## ordered GeS0.25Se0.5Te0.25 [Pm], biaxially strained by +2% in the (001) plane
rev-vdW-DF2 results
lattice constant a: 4.565 Å
lattice constant b: 3.993 Å
lattice constant c: 10.98 Å
density: 5.044 g/cm³
mean distance to the nearest neighbour: 2.561 Å
shortest distance from S to its first shell of neighbours: 2.417 Å

## Ga2AlPAs2 [I-4m2], +3% biaxial strain in the (001) plane, other dimensions held
PET-MAD-S 1.6 (machine-learned potential) results
energy relative to the unstrained cell: 18.53 meV/atom
mean in-plane stress, positive in tension: 4.271 GPa

## Pb3C2Ge [Cm]
MACE-MPA-0 (machine-learned potential) results
lowest optical phonon at the zone centre (negative if imaginary): 29.86 cm⁻¹

## HfS2, free-standing 2D crystal
PET-OMAD-S (machine-learned potential) results
remark: without LO-TO splitting
top optical phonon: 316 cm⁻¹

## PbGeSi14 [P-42m]
PBE results
density: 3.229 g/cm³
mean distance to the nearest neighbour: 2.397 Å
lattice constant a: 5.573 Å
lattice constant c: 11.15 Å
mean distance from the Pb site to its 4 nearest neighbours: 2.599 Å

## ZrSSe, free-standing 2D crystal
revPBE results
remark: doubtful
electron affinity: 5.56 eV

## ordered ZrSe1.5S0.5, free-standing 2D crystal
GFN1-xTB (tight binding) results
remark: doubtful
mean electron mass: 1.09 electron masses

## PdNiGeSi [Pm]
r²SCAN results
volume: 14.1 Å³ per atom

## ordered RbAuI2.5Cl0.5 [Cm], biaxially strained by -2% in the (100) plane
PET-OMat-S (machine-learned potential) results
energy relative to the unstrained cell: 2.537 meV/atom
mean in-plane stress, positive in tension: -0.522 GPa

## ordered Ga0.875Al0.125P0.375As0.625 [Cm], biaxially strained by -0.8% in the (001) plane
GFN1-xTB (tight binding) results
volume: 22.9 Å³ per atom

## Ba3Al2Si2 [Immm]
MS2 results
density of states within about 0.2 eV of the Fermi level: 0.427 states/eV per atom

## ordered Zr0.5Hf0.5O2 [P-4m2]
PBE results
energy of formation: -3.42 eV per atom

## Hf3N2O3 [Cmcm], +2.25% strain applied along the [001] axis
r²SCAN results
longest distance from O to its first shell of neighbours: 2.345 Å
mean transverse strain: -0.504 %

## AgNiAsCl [R3m]
LDA (VWN) results
density of states within about 0.2 eV of the Fermi level: 0.653 states/eV per atom
mean Fermi velocity: 2.894 10⁵ m/s

## Zn6SSe5 [Cm]
PBEsol results
hole mass (harmonic mean over directions): 0.236 m_e

## HfZr2O6 [C2], +2.4% strain applied along the [100] axis
PBEsol results
energy relative to the unstrained cell: 1.610 meV/atom
uniaxial stress, positive in tension: 0.994 GPa

## double perovskite Cs2AgInF6 [Fm-3m]
r²SCAN results
calculated smallest direct gap: 2.758 eV

## SrPbTi2O6 [Imm2], +3% strain applied along the [001] axis
r²SCAN results
mean electron mass: 0.86 electron masses

## AlGaSe2Te [R3m]
PBE+D3(BJ) results
density of states within about 0.2 eV of the Fermi level: 0.249 states/eV per atom

## MnCoS2 [R-3m], -1% strain applied along the [0001] axis
PBEsol results
calculated band gap: 0.00 eV

## CuPt-ordered Ga0.5In0.5Sb
PBEsol results
density: 5.624 g/cm³
mean distance to the nearest neighbour: 2.694 Å

## V2O2Te [I41md]
r²SCAN results
net moment: 0.64 μB per atom

## Cr3Te [Fm-3m]
LDA results
volume: 12.8 Å³ per atom

## cubic perovskite PbTiO3
PBE results
volume: 12.5 Å³ per atom
measured: PbTiO3 (P4mm): volume = 12.66 Å³/atom (90 K, diffraction)

## CuAu-I-type GaSb0.5As0.5, +2.25% equibiaxial strain in (100), other strain components zero
PW91 results
energy relative to the unstrained cell: 10.50 meV/atom
mean in-plane stress, positive in tension: 2.563 GPa

## ordered In0.5Al0.5P0.5As0.5 [P3m1], lattice parameters set to InGaPAs values
PET-MAD-S 1.6 (machine-learned potential) results
remark: without LO-TO splitting
top optical phonon: 403 cm⁻¹

## Ba2TiNbO6 [P4/mmm], lattice parameters set to Pb2TiNbO6 values
PBE results
mean distance to the nearest neighbour: 2.170 Å
mean distance from the Ba site to its 12 nearest neighbours: 2.850 Å

## ordered PbZr0.5Hf0.5O3 [P4mm], biaxially strained by +1% in the (001) plane
MACE-MPA-0 (machine-learned potential) results
energy relative to the unstrained cell: 2.027 meV/atom
mean in-plane stress, positive in tension: 2.193 GPa

## Mg4Sb2Se [P4/mmm]
LDA results
density: 3.891 g/cm³
mean distance to the nearest neighbour: 2.791 Å
lattice constant a: 5.673 Å
lattice constant c: 5.566 Å
mean distance from the Sb site to its 6 nearest neighbours: 2.819 Å

## BaTl2 [P63/mmc], biaxially strained by +1.5% in the (0001) plane
LDA results
remark: doubtful
density of states within about 0.2 eV of the Fermi level: 0.160 states/eV per atom

## D022 NbAl3 [I4/mmm], +3.6% uniaxial strain along [001]
PBEsol results
calculated band gap: 0.00 eV
measured: unstrained NbAl3 (tI8 (Al3Ti type), I4/mmm): band gap = 0 eV (a metal, no gap)

## Ti2Si3C5 [P3m1]
LDA results
calculated band gap: 1.02 eV